DFT results

Calculations on vanadium sulfide (V<sub>9</sub>S<sub>8</sub>) in P1 with r²SCAN yield a volume per atom of 14.9 A^3/atom.

With PBEsol, we obtain for KCrTeO<sub>6</sub> in P312 (at 5 GPa) a volume per atom of 13.4 A^3/atom.

Calculations on the Ag-Ni-In compound AgNi<sub>8</sub>In<sub>3</sub> in R3m with PET-OMat-S (machine-learned potential) yield a volume per atom of 13.7 A^3/atom.

Calculations on lithium gallium carbide (LiGaC) in P6<sub>3</sub>/mmc with PET-OMAD-S (machine-learned potential) yield a volume per atom of 12.3 A^3/atom.

Calculations on In<sub>4</sub>Al<sub>3</sub>P<sub>2</sub>As<sub>5</sub> in R3m with r²SCAN yield a volume per atom of 25.2 A^3/atom.

With PET-OMAD-S (machine-learned potential), we obtain for the Nb-Cu-Al compound Nb<sub>3</sub>Cu<sub>2</sub>Al<sub>4</sub> in C2/m a volume per atom of 15.2 A^3/atom.

Calculations on technetium platinum oxide (TcPt<sub>3</sub>O<sub>6</sub>) in Cmmm ((010)-plane biaxial strain: -1.5%) with PBEsol yield a volume per atom of 11.0 A^3/atom.

Calculations on cesium lanthanum lead fluoride (CsLaPbF<sub>6</sub>) in P321 (P3 atomic arrangement with 40% mixed pairs) with PET-MAD-S 1.6 (machine-learned potential) yield a volume per atom of 17.3 A^3/atom.

Calculations on tungsten molybdenum chromium nitride (W<sub>2</sub>MoCrN<sub>4</sub>) in P-62m with r²SCAN (remark: doubtful) yield a volume per atom of 9.7 A^3/atom.

With rev-vdW-DF2, we obtain for CrF6 in R-3 (at 4 GPa) a volume per atom of 10.9 A^3/atom.

With r²SCAN, we obtain for the Ba-Cu-Ag-In compound BaCuAg<sub>2</sub>In in I4mm (uniaxially strained by -3% along [001]) a volume per atom of 24.1 A^3/atom.

With LDA, we obtain for B2 TiPd in Pm-3m (at 5 GPa) a volume per atom of 14.5 A^3/atom. As measured, TiPd (Pm-3m) at ambient pressure has a volume of 16.08 Å³/atom (diffraction).

Calculations on strontium platinum chloride (SrPtCl<sub>6</sub>) in R-3m with HSE06+D3 (remark: doubtful: it relaxed to a cell whose proportions differ from the given one's by over 8%) yield a volume per atom of 28.1 A^3/atom.

Calculations on cesium niobium bromide (Cs<sub>2</sub>NbBr<sub>6</sub>) in C2/m with r²SCAN yield a volume per atom of 35.5 A^3/atom.

Calculations on the Ru-Mo-Ni compound RuMo<sub>4</sub>Ni in P3m1 (at 2.5 GPa) with CHGNet 0.3.0 (machine-learned potential) yield a volume per atom of 14.7 A^3/atom.

Calculations on B7N4P3 in I-4m2 (+1% uniaxial strain along [100]) with r²SCAN yield a volume per atom of 8.2 A^3/atom.